Calculated properties

| formula | symmetry | theory | calculated lowest direct energy gap with spin–orbit effects [eV] | measured |
|---|---|---|---|---|
| LaBi2O4I | P4/mmm | r²SCAN | 1.37 | - |
| ordered Mg0.5Zn0.5Te0.5Se0.5 | R3m | r2SCAN+rVV10 | 1.92 | - |
| actinium(III) bromide | P63/m | r2SCAN+rVV10 | 4.34 | - |
| cubic strontium magnesium tungstate | - | r²SCAN | 3.29 | Sr2MgWO6 (I4/m): optical gap = 3.6 eV (at room temperature, from the onset of optical absorption) |
| potassium monouranate | I4/mmm | r²SCAN | 1.91 | - |
| spinel Y2MgTe4 | - | r2SCAN+rVV10 | 0.73 | - |
| Na2PtO2 | Immm | r²SCAN | 2.19 | - |
| Cs2Li14Pb3O14 | Immm | r²SCAN | 2.63 | - |
| Mg3Ta2O8 | C2/c | r²SCAN | 5.08 | - |
| BaHgSnS4 | Ama2 | r2SCAN+rVV10 | 2.30 | band gap = 2.77 eV (powder) |
| TlBS2 | R-3m | r²SCAN | 2.10 | - |
| HgZn2Te3 | Cc | r2SCAN+rVV10 | 0.71 | - |